First-principles data

Formula & Space group & Case & lab value & Method & Remark & Result \\
\hline
GaSiAs & No. 44 & - & - & r2SCAN+rVV10 & - & total magnetic moment per atom 0.0 Bohr magnetons per atom \\
Sc$_2$Ti$_2$N$_3$ & No. 12 & (001) face & - & DFT (r2SCAN) & - & surface formation energy 2.2 J/m2 \\
ScFeCo2 & R-3m & (10-11) surface & - & DFT (r2SCAN) & - & surface formation energy 2.2 J/m2 \\
Co3(P2O7)2 & P21/c & - & - & r2SCAN+U & - & G-modulus 51 GPa; E 122 GPa \\
InAlN2 & Pna21 & - & - & r2SCAN+rVV10 & - & maximum acousto-optic figure of merit M$_2$ for longitudinal waves 2.82 10⁻¹⁵ s³/kg; maximum n⁷p²/(ρv) for Brillouin scattering 155 10⁻⁹ m² s/kg; mean refractive index change per unit pressure -4.72 10⁻³ per GPa; maximum stress-optic coefficient 3.58 per TPa \\
FeSb$_4$ & No. 12 & - & - & hybrid DFT (HSE06) & - & computed energy band gap 0.0 eV \\
Cs$_2$TcF$_6$ & No. 164 & - & - & DFT (r2SCAN) & - & bulk modulus 25 GPa \\
Ta$_2$SbO$_6$F & No. 74 & (211) face & - & DFT (r2SCAN) & perhaps lowered by a distortion & surface formation energy 0.5 J/m2 \\
In$_4$S$_3$ & No. 58 & temperature: 600, carriers: holes, doping: 19 & - & strained cells' stresses (r2SCAN+rVV10) & - & longitudinal modulus M passed to AMSET 63 GPa \\
BaMn$_2$O$_4$ & No. 11 & - & - & hybrid DFT (HSE06) & - & computed E$_g$^dir 3.16 eV; computed band gap including spin-orbit coupling 3.14 eV \\
Sr$_2$Ag$_5$Al$_5$ & No. 47 & - & - & r2SCAN, harmonic & - & min ω$_{opt}$(Γ) (r2SCAN, < 0 if imaginary) 68 1/cm; max. phonon frequency at q = 0 (r2SCAN, without NAC) 333 1/cm; lowest wavenumber of the cell-doubling phonons calculated with r2SCAN (negative if imaginary) 41 1/cm; r2SCAN imaginary soft-mode frequency (most negative value, 0 if none) 0 1/cm; r²SCAN maximum phonon frequency ω$_{max}$ 348 1/cm; centre of gravity of the r²SCAN vibrational density of states 150 1/cm \\
CuZnGaSe$_3$ & No. 8 & (010) face & - & DFT (r2SCAN) & - & surface formation energy 0.4 J/m2 \\
NdGaTe2 & R-3m & - & - & hybrid DFT (HSE06) & 4f levels left out & computed E$_g$^dir 1.37 eV \\
InSiSe$_3$ & No. 148 & - & - & r2SCAN+rVV10 & - & formation energy per atom -0.6 eV per atom \\
BaCd4Ge2 & Cmmm & (041) surface & - & DFT (r2SCAN) & - & work function Φ 3.3 eV \\
alpha-cadmium sulfate & - & - & - & hybrid DFT (HSE06) & - & computed E$_g$^dir 5.70 eV \\
BaNdGaO$_4$ & No. 107 & (001) face & - & DFT (r2SCAN) & - & surface formation energy 0.9 J/m2 \\
SrPd2Zn2 & I4/mmm & (114) surface & - & DFT (r2SCAN) & - & surface formation energy 0.9 J/m2 \\
NaHf3S6 & C2/m & (001) surface & - & r2SCAN+rVV10 & - & surface formation energy 0.3 J/m2 \\
InAsO3 & Pnma & - & - & TASK & - & computed energy difference ΔE$_g$ between the smallest direct and fundamental band gaps in TASK 0.11 eV \\
Y$_4$Ir$_3$Ge & No. 25 & - & - & DFT (r2SCAN) & - & density 9.54 g cm⁻³; energy relative to the most stable decomposition products 42 meV per atom; cohesive energy (E$_{coh}$) 6.09 eV per atom; N(E$_F$) 0.49 per eV per atom \\
Mg$_2$VN$_3$ & No. 36 & - & - & Kwant, on bands from HSE06 with spin-orbit coupling & or more, for an indirect gap, without phonons & zero-bias tunneling resistance 5 log₁₀ of Ω cm² \\
BiZn$_2$O$_2$(AsO$_4$) & No. 62 & - & - & r2SCAN+rVV10 & - & total magnetic moment per atom 0.0 Bohr magnetons per atom \\
Li$_7$Mg$_2$ & No. 162 & - & - & DFT (r2SCAN) & - & G-modulus 7 GPa; E 19 GPa \\
CdAl$_4$Sb$_4$S & No. 160 & temperature: 300 & - & DFT (PBEsol) & - & lattice thermal conductivity along the most conductive direction at 300 K from the Boltzmann transport equation with PBEsol 12.39 W/(m K); average κ$_L$ at 300 K without isotope scattering (PBEsol, phonon BTE) 11.22 W/(m K); four-phonon scattering fraction for heat-carrying phonons at 300 K (BTE, PBEsol) 20.7 %; thermal-conductivity-weighted median phonon mean free path Λ$_{50}$ at 300 K (Boltzmann transport, PBEsol) 103.9 nm; lattice thermal conductivity along the a axis at 300 K from the Boltzmann transport equation with the PBEsol functional 12.39 W/(m K); κ$_{ph}$,b (300 K, PBEsol BTE) 12.39 W/(m K) \\
Hf$_4$SiN$_2$ & No. 63 & (110) face & - & DFT (r2SCAN) & - & work function Φ 3.0 eV \\
CuInSnSe$_4$ & No. 82 & - & - & HSE06 with spin-orbit coupling & - & HSE06 direct–fundamental gap difference including SOC 0.00 eV; decrease in the HSE06 bandgap on including SOC 0.11 eV \\
ZrW$_2$O$_8$ (zirconium tungstate) & No. 198 & - & highest zone-centre phonon = 1030 cm⁻¹ (powder, 298 K, Raman) & r2SCANh & without LO-TO splitting & highest-frequency Γ mode without LO–TO splitting 1055 1/cm \\
Sr5Mn5O13 & P4/m & - & - & r2SCAN+U & - & bulk modulus 134 GPa \\
CaNiSi$_2$ & No. 63 & - & - & DFT (r2SCAN) & - & formation energy per atom -0.6 eV per atom \\
V$_8$N & No. 136 & - & - & DFT (r2SCAN) & - & average volume per atom 12 Å^3/atom \\
Ti4CN3 & R-3m & - & - & phonons alone in r2SCAN, at 300 K & - & r2SCAN electron mean free path at 300 K, including any spin-orbit correction 5.0 nm; ρ$_{ph}$(300 K) 18.29 μΩ cm \\